{"formula": "NiN6H12O4", "sg": "C2/m", "case": "+3.6% uniaxial strain along [010]", "xc": "rev-vdW-DF2", "volume per atom [Å³/atom]": 8.3}
{"formula": "trigonal AlAsIn2P2", "sg": "No. 156", "xc": "MACE-MPA-0 (machine-learned potential)", "volume per atom [Å³/atom]": 25.4}
{"formula": "Ge3Si5", "sg": "P3m1", "xc": "Tersoff (force field)", "volume per atom [Å³/atom]": 21.0}
{"formula": "MnCoPtNi9", "sg": "P4mm", "xc": "MACE-MPA-0 (machine-learned potential)", "volume per atom [Å³/atom]": 11.6}
{"formula": "rhombohedral Co13Fe4SmTm", "sg": "No. 160", "xc": "PBE", "volume per atom [Å³/atom]": 12.9}
{"formula": "B2 MnZn", "case": "-0.8% biaxial strain in the (001) plane", "xc": "r2SCAN", "volume per atom [Å³/atom]": 14.1, "experiment": "unstrained MnZn (Pm-3m): volume 14.47 Å³/atom (diffraction)"}
{"formula": "LuTiAl2O6", "sg": "P4/mmm", "xc": "PBEsol+U", "volume per atom [Å³/atom]": 9.5}
{"formula": "rhombohedral Cu4Ni2Pt", "sg": "No. 160", "case": "+2% uniaxial strain along [0001]", "xc": "PET-OMat-S (machine-learned potential)", "volume per atom [Å³/atom]": 12.3}
{"formula": "Ba2ZrNbO6", "sg": "Fm-3m", "xc": "PBE", "volume per atom [Å³/atom]": 14.8}
{"formula": "trigonal Br12PtRb4Sn", "sg": "No. 164", "xc": "SevenNet-0 (machine-learned potential)", "volume per atom [Å³/atom]": 37.3}
{"formula": "rhombohedral Au4GaLa2Sb", "sg": "No. 166", "case": "+1.2% biaxial strain in the (10-10) plane", "xc": "PBEsol", "volume per atom [Å³/atom]": 22.3}
{"formula": "Cd3SeTe2", "sg": "Imm2", "case": "-1.5% biaxial strain in the (010) plane", "xc": "PET-MAD-S 1.6 (machine-learned potential)", "volume per atom [Å³/atom]": 32.5}